DFT results

When SmMn₉Sn₄ in I4/mcm is calculated with DFT (PBE), the lattice constant a is 8.622 Å and the lattice constant c is 12.48 Å. We ran PBE+D3(BJ) on Hf₂Ta₂TiSe₁₀ in P3m1 and found that its lattice constant a is 3.558 Å, its lattice constant c is 30.25 Å, its density is 7.795 g/cm³, its mean distance to the nearest neighbour is 2.613 Å, its shortest distance from Ta to its first shell of neighbours is 2.615 Å and its longest distance from Ta to its first shell of neighbours is 2.617 Å. When CuCl in I41/amd is calculated with PBE+D3(BJ), the lattice constant a is 6.084 Å, the lattice constant c is 8.758 Å, the density is 4.056 g/cm³, the mean distance to the nearest neighbour is 2.145 Å and the shortest distance from Cu to another atom is 2.145 Å. As measured, CuCl (nantokite, F-43m) has a density of 4.136 g/cm³ (synthetic). We ran rVV10 on BN in P63/mmc (-1% biaxial strain in the (0001) plane) and found that its lattice constant a is 2.491 Å, its density is 2.297 g/cm³, its mean distance to the nearest neighbour is 1.438 Å, its shortest distance from N to its first shell of neighbours is 1.438 Å, its longest distance from N to its first shell of neighbours is 1.438 Å and its strain normal to the (0001) plane is -0.168 %. In the lab, unstrained BN (P63/mmc) shows a = 2.504, c = 6.66 Å. In the lab, unstrained BN (hexagonal, P63/mmc) shows a density of 2.28 g/cm³. When NbRuIrCo in Pmmm is calculated with r2SCAN meta-GGA, the lattice constant a is 3.765 Å, the lattice constant b is 3.796 Å, the lattice constant c is 3.857 Å, the density is 13.41 g/cm³ and the mean distance to the nearest neighbour is 2.673 Å. When MnV₂CSn in P4/mmm is calculated with DFT (PBE), the lattice constant a is 4.059 Å and the lattice constant c is 4.009 Å. When In3AlP2As2 in Cm (-2% biaxial strain in the (001) plane) is calculated with DFT (PBEsol), the lattice constant a is 13.47 Å, the lattice constant b is 4.080 Å, the lattice constant c is 7.306 Å, the density is 4.882 g/cm³, the mean distance to the nearest neighbour is 2.465 Å and the shortest distance from In to its first shell of neighbours is 2.518 Å. We ran DFT (PBEsol) on PtNiGeSi in Pmc21 and found that its lattice constant a is 3.514 Å, its lattice constant b is 5.888 Å, its lattice constant c is 5.408 Å, its density is 10.52 g/cm³ and its mean distance to the nearest neighbour is 2.340 Å. We ran DFT (PBE) on LiGaAsCl in I212121 (at 3 GPa) and found that its lattice constant a is 5.805 Å, its lattice constant b is 5.932 Å, its lattice constant c is 9.962 Å, its density is 3.621 g/cm³, its mean distance to the nearest neighbour is 2.360 Å and its shortest distance from As to its first shell of neighbours is 2.355 Å. We ran DFT (PBEsol) on Fe₃CoPdNi in Amm2 and found that its lattice constant a is 3.567 Å, its lattice constant b is 3.639 Å, its lattice constant c is 10.74 Å, its density is 9.325 g/cm³ and its mean distance to the nearest neighbour is 2.483 Å. We ran DFT (PBEsol) on TiPt₂NiSi₄ in Pm (-1% (010) biaxial strain) and found that its lattice constant a is 5.410 Å, its lattice constant b is 3.527 Å, its lattice constant c is 5.980 Å, its density is 8.863 g/cm³, its mean distance to the nearest neighbour is 2.393 Å and its shortest distance from Ni to its first shell of neighbours is 2.341 Å. When Au₄PbGeP₄ in Amm2 is calculated with DFT (PBE), the lattice constant a is 11.28 Å, the lattice constant b is 3.253 Å, the lattice constant c is 11.52 Å, the density is 9.362 g/cm³ and the mean distance to the nearest neighbour is 2.385 Å. When Li₂FeP₂S₆ in P312 is calculated with DFT (PBEsol), the lattice constant a is 5.943 Å, the lattice constant c is 6.481 Å, the density is 2.714 g/cm³, the mean distance to the nearest neighbour is 2.187 Å, the shortest distance from Li to its first shell of neighbours is 2.588 Å and the longest distance from Li to its first shell of neighbours is 2.644 Å. When Li₂La₂Ti₃O₁₀ in I4/mmm (at a pressure of 4 GPa) is calculated with DFT (PBEsol), the lattice constant a is 3.823 Å, the lattice constant c is 25.55 Å, the density is 5.293 g/cm³ and the mean distance to the nearest neighbour is 1.961 Å. Experimentally, Li2La2Ti3O10 (I4/mmm) at ambient pressure has a = 3.83, c = 26.56 Å (powder X-ray diffraction). When PbTiCl₆ in R3 is calculated with rev-vdW-DF2, the lattice constant a is 6.797 Å, the density is 3.531 g/cm³, the mean distance to the nearest neighbour is 2.418 Å, the shortest distance from Cl to its first shell of neighbours is 2.339 Å and the longest distance from Cl to its first shell of neighbours is 2.380 Å. We ran DFT (PBEsol) on Ba₂CaNb₃O₉ in Cmmm (ε_[100] = +1%, uniaxial) and found that its lattice constant a is 5.786 Å, its lattice constant b is 17.03 Å, its lattice constant c is 4.036 Å, its density is 6.159 g/cm³, its mean distance to the nearest neighbour is 2.178 Å and its shortest distance from Ba to its first shell of neighbours is 2.836 Å. We ran DFT (PBE) on MnFe₂Pt in Pmm2 (+1% (100) biaxial strain) and found that its lattice constant a is 3.046 Å, its lattice constant b is 4.202 Å, its lattice constant c is 8.424 Å, its density is 11.14 g/cm³, its mean distance to the nearest neighbour is 2.566 Å and its shortest distance from Fe to its first shell of neighbours is 2.514 Å. We ran DFT (PBE) on zinc-blende HgSe in F-43m (-2.4% biaxial strain in the (111) plane) and found that its lattice constant a is 6.204 Å, its density is 7.788 g/cm³, its mean distance to the nearest neighbour is 2.687 Å, its shortest distance from Hg to its first shell of neighbours is 2.687 Å, its longest distance from Hg to its first shell of neighbours is 2.688 Å and its strain normal to the (111) plane is 2.017 %. Experiment gives unstrained HgSe (cubic, F-43m) a density of 8.21 g/cm³ (298 K). Experiment gives unstrained HgSe (zincblende, F-43m) a = 6.085 Å (293 K). When Hf₂NbTiO₈ in P-42m (ε_[001] = +0.8%, uniaxial) is calculated with DFT (PBE), the lattice constant a is 5.078 Å, the lattice constant c is 5.052 Å, the density is 7.976 g/cm³, the mean distance to the nearest neighbour is 1.977 Å, the shortest distance from Nb to its first shell of neighbours is 2.018 Å and the longest distance from Nb to its first shell of neighbours is 2.018 Å. We ran DFT (PBE) on GeBiGaSe₄ in I-4m2 (at a pressure of 2 GPa) and found that its lattice constant a is 5.651 Å, its lattice constant c is 10.74 Å, its density is 6.461 g/cm³, its mean distance to the nearest neighbour is 2.712 Å, its shortest distance from Ga to its first shell of neighbours is 2.563 Å and its longest distance from Ga to its first shell of neighbours is 2.831 Å. When Hf₄ZrS₂Se₈ in P-3m1 (at a pressure of 6 GPa) is calculated with PBE+D3(BJ), the lattice constant a is 3.587 Å, the lattice constant c is 28.34 Å, the density is 7.895 g/cm³ and the mean distance to the nearest neighbour is 2.598 Å. We ran PBE+U on LiV₃O₂F₆ in P2₁/c and found that its lattice constant a is 5.595 Å, its lattice constant b is 4.690 Å, its lattice constant c is 10.50 Å and its β of the conventional cell is 96.90 °. We ran PBE+D3(BJ) on SnPbO₂ in P4mm (-1.5% (001) biaxial strain) and found that its lattice constant a is 3.860 Å, its lattice constant c is 4.937 Å, its density is 8.079 g/cm³, its mean distance to the nearest neighbour is 2.241 Å, its shortest distance from Sn to its first shell of neighbours is 2.204 Å and its longest distance from Sn to its first shell of neighbours is 2.204 Å. We ran DFT (PBEsol) on wurtzite CdTe in P63mc (+1% biaxial strain in the (11-20) plane) and found that its lattice constant a is 4.609 Å, its lattice constant c is 7.595 Å, its density is 5.764 g/cm³, its mean distance to the nearest neighbour is 2.817 Å, its shortest distance from Te to its first shell of neighbours is 2.817 Å and its longest distance from Te to its first shell of neighbours is 2.829 Å. Experimentally, unstrained CdTe (hexagonal, P63mc) has a = 4.57, c = 7.47 Å. Experimentally, unstrained CdTe (wurtzite, P63mc) has a density of 5.9 g/cm³ (300 K).